First-principles data

TaCrIr6 (P4/mmm)
functional: r²SCAN
magnetization M: 0.2 μB/atom

Ag2Co3Rh (Amm2, No. 38)
functional: r2SCAN+rVV10
magnetization M: 1.1 μB/atom

bcc plutonium
functional: r²SCAN
remark: not the ground state
magnetization M: 6.1 μB/atom

ErOF (erbium oxide fluoride) (Cmme, No. 67)
functional: PBEsol
magnetization M: 0.0 μB/atom

Ga4Mn5Zn (P4/mmm, No. 123), under biaxial strain of +0.8% in the (001) plane
functional: SOGGA11
magnetization M: 1.2 μB/atom

Ca3F2Fe2O5 (I4/mmm, No. 139)
functional: PBEsol
magnetization M: 0.5 μB/atom

CaCu3O4 (Cmmm, No. 65), uniaxial [010] strain of -1.5%
functional: r²SCAN
remark: doubtful
magnetization M: 0.1 μB/atom

AlMnPd6 (P4/mmm, No. 123)
functional: PBEsol
magnetization M: 0.5 μB/atom

BaCo2O6Sr (P4/mmm, No. 123), initial space group P4/mmm
functional: revTPSS
magnetization M: 0.5 μB/atom

AlCu2O4V (P-3m1, No. 164)
functional: r²SCAN
magnetization M: 0.2 μB/atom

GeMn2Si (P21, No. 4), under biaxial strain of +1.6% in the (001) plane
functional: LDA
magnetization M: 0.5 μB/atom
measured: unstrained MnSi0.5Ge0.5 (alloy, B20 cubic chiral, P213): saturation moment per atom 0.5 μB (high-field magnetization)

Co3Fe3Pt2 (Fmmm, No. 69)
functional: PBEsol
magnetization M: 1.7 μB/atom

Fe7Ge6Zr4 (Im-3m, No. 229)
functional: r²SCAN
magnetization M: 0.8 μB/atom

NbFe2 (Fd-3m), spins ferromagnetic
functional: LAK
magnetization M: 1.5 μB/atom

Mg2NiO3 (P-3m1, No. 164)
functional: HSE03
magnetization M: 0.3 μB/atom

ilmenite nickel titanium trioxide (R-3, No. 148)
functional: PBEsol0
remark: not the ground state
magnetization M: 0.4 μB/atom
measured: saturation moment per atom 0.446 μB (in a saturating field, 1.5 K, pulsed-field magnetisation)

CoV (Pm-3m, No. 221), uniaxial [110] strain of +0.5%
functional: LAK
magnetization M: 1.0 μB/atom

Na2CuTlF6 (Fm-3m)
functional: r²SCAN
magnetization M: 0.0 μB/atom

Fe3B (Pnma), +2% biaxial strain in the (010) plane, other dimensions held
functional: PBEsol
magnetization M: 1.4 μB/atom

Cl6CrCs2In (Fm-3m, No. 225)
functional: LDA
remark: not the ground state
magnetization M: 0.3 μB/atom

Fe (Fm-3m), +2.4% shear strain between [001] and [110]
functional: LDA
magnetization M: 0.0 μB/atom
measured: unstrained Fe (bcc ferrite (α)): saturation moment per atom 2.22 μB

FeIKO6 (P312, No. 149), under an applied pressure of 5 GPa
functional: PBEsol
magnetization M: 0.2 μB/atom

gamma-manganous sulfide (P63mc, No. 186), under an applied pressure of 4.5 GPa
functional: PBEsol
remark: not the ground state
magnetization M: 2.3 μB/atom

AlFe7 (I4/mmm, No. 139)
functional: LDA
magnetization M: 1.5 μB/atom